DFT results

wurtzite magnesium telluride, initial structure: wurtzite; PET-OMat-S+D3(BJ) (machine-learned potential); atomic volume 33.0 A^3/atom; vs experimental value: volume 32.42 Å³/atom (diffraction)
B$_5$N$_8$Sb$_3$ (space group P3m1, #156); PBE+D3(BJ); atomic volume 11.6 A^3/atom
ordered InP$_{0.25}$As$_{0.75}$ (space group Cmm2, #35), +3.6% biaxial strain parallel to (100); PET-OMAD-S+D3(BJ) (machine-learned potential); atomic volume 27.9 A^3/atom
Heusler CuNi$_2$Sn, under uniaxial strain of +2.4% in the [111] direction; PET-MAD-S 1.6 (machine-learned potential); atomic volume 13.1 A^3/atom; vs experimental value: unstrained CuNi2Sn (Fm-3m): volume 13.05 Å³/atom (diffraction)
CsCl-type MgPd (space group Pm-3m); DFT-LDA; atomic volume 15.0 A^3/atom; vs experimental value: volume 15.78 Å³/atom (diffraction)
InGa2As3 (space group Imm2); DFT-LDA; atomic volume 23.9 A^3/atom
SnOS (space group P213); PET-OMat-S (machine-learned potential); atomic volume 16.3 A^3/atom
4H-silicon carbide (space group P6$_3$mc, #186), -1.6% biaxial strain parallel to (11$\bar{2}$0); PET-OMAD-S (machine-learned potential); atomic volume 10.1 A^3/atom; vs experimental value: unstrained SiC (24-layer polytype, R3m): volume 10.37 Å³/atom (diffraction)
auricupride (AuCu$_3$); r2SCAN meta-GGA; atomic volume 13.1 A^3/atom; vs experimental value: volume 13.08 Å³/atom (diffraction)
AlAsB$_3$N$_3$ (space group Pmm2, #25); PBE+D3(BJ); atomic volume 13.2 A^3/atom
As$_2$PbS$_4$ (space group Pnma, #62), at 3 GPa; PET-MAD-S 1.6 (machine-learned potential); atomic volume 21.4 A^3/atom; vs experimental value: As2PbS4 (Pnma) at ambient pressure: volume 23.16 Å³/atom (diffraction)
CrMn$_2$Si (space group Fm$\bar{3}$m, #225); DFT-LDA; atomic volume 10.4 A^3/atom